La2O6RuTi (space group P4/mmm)
functional: DFT-LDA
formation energy: -3.08 eV per atom

CSn9 (space group Cm)
functional: DFT (PBE)
computed band gap: 0.00 eV

Co3FeMnPt3 (space group P4mm)
functional: DFT (PBE)
net magnetic moment: 1.40 μB per atom

ScAl3N4 (space group Pm-3m)
functional: DFT (r2SCAN)
volume: 9.2 Å³ per atom

GeS4Sn, two-dimensional structure, -1% in-plane uniaxial strain perpendicular to the shortest lattice vector
functional: WC
ionization potential: 6.88 eV

InPb (space group Pm-3m)
functional: DFT (r2SCAN)
remark: without LO-TO splitting
highest zone-center phonon frequency: 70 cm⁻¹

AlMg2Pd (space group F-43m)
functional: DFT (r2SCAN)
formation energy: -0.43 eV per atom

AgLiO6Ta2 (space group R3)
functional: MACE-MPA-0 (machine-learned potential)
lowest optical phonon at the zone centre (negative if imaginary): 62.82 cm⁻¹

Br4CdZn, two-dimensional structure, fixed CdZnCl4 cell
functional: PBE+U
ionization potential: 6.67 eV

molybdenum (space group Im-3m)
functional: DFT-LDA
volume: 15.1 Å³ per atom
measured: volume 15.59 Å³/atom (diffraction)

CaHgMg2S4 (space group R3m)
functional: DFT (r2SCAN)
remark: doubtful: it includes the strain energy of another functional's geometry
formation energy: -1.43 eV per atom

Ag2MgC2O6 (space group R-3)
functional: LAK
volume: 11.3 Å³ per atom